{"formula": "GeSe2", "sg": "P-3m1, #164", "xc": "LDA", "total DOS at the Fermi energy [states/eV per atom]": 0.340, "average electron speed at the Fermi level [10⁵ m/s]": 3.420, "energy relative to the I-42d phase [meV per atom]": 49.56}
{"formula": "GaAl2N3", "sg": "Cm, #8", "experiment": "GaAl2N3 (alloy, P63mc): band gap = 4.87 eV (film, optical transmittance and reflectance)", "xc": "PBE", "calculated direct band gap [eV]": 3.149}
{"formula": "cubic ReO3", "sg": "Pm-3m", "xc": "PBEsol", "average electron speed at the Fermi level [10⁵ m/s]": 8.620}
{"formula": "Ag6InSn", "sg": "Pmm2, #25", "case": "+1.5% biaxial strain in (100), no Poisson relaxation", "xc": "PBE", "density of electronic states g(E) within roughly 0.2 eV on either side of the Fermi level [states/eV per atom]": 0.323, "elastic strain energy [meV per atom]": 4.118, "average of the two in-plane principal stresses (tension taken as positive) [GPa]": 2.116}